Calculated properties

cubic PbSe in Pm-3m was studied in r2SCAN (remark: doubtful: it includes the strain energy of another functional's geometry), where its formation enthalpy equals -0.41 eV/atom. Experimentally, PbSe (Fm-3m) has a formation enthalpy of -102.9 kJ/mol (298 K).

Within PBE, monoclinic Hg5Se2Te3 in C2 (+3% biaxial strain in the (001) plane) is found to have a length of lattice vector a of 14.96 angstrom, a b-axis lattice constant of 6.708 angstrom, a c-axis lattice parameter of 10.44 angstrom, a volumetric mass density of 7.283 g/cm³, a ⟨dNN⟩ of 2.789 angstrom and a min. Hg–1NN distance of 2.739 angstrom.

Within LAK, MnFeAs2O6 in Cm is found to have an electronic density of states near the Fermi level (within about 0.2 eV) of 0.212 states/eV per atom, a spin polarization near the Fermi level of -35.15 % and a maximum local spin moment of 4.115 Bohr magnetons.

Within r2SCAN, orthorhombic PbSn4Si3 in Pmm2 is found to have a volumetric mass density of 5.380 g/cm³, a ⟨dNN⟩ of 2.617 angstrom, a length of lattice vector a of 4.329 angstrom, a b-axis lattice constant of 4.359 angstrom, a c-axis lattice parameter of 12.54 angstrom and an average of the 4 shortest interatomic distances from the Pb site of 2.843 angstrom.

Within LAK, tetragonal InCr2 in I4/mmm is found to have a volume per atom of 15.0 A^3/atom.

monoclinic Ga4InAlAs6 in Cm (+2.4% biaxial strain in the (001) plane) was studied in PBE, where its volume per atom equals 26.0 A^3/atom.

B1 NaBr was studied in MACE-MPA-0 (machine-learned potential), where its volume per atom equals 27.6 A^3/atom. In the lab, NaBr (Fm-3m) shows a volume of 26.65 Å³/atom (305 K, diffraction).

L12 TiPd3 in Pm-3m was studied in optB88-vdW, where its formation enthalpy equals -0.65 eV/atom. Measurements on TiPd3 (P63/mmc) find a formation enthalpy of -260 kJ/mol.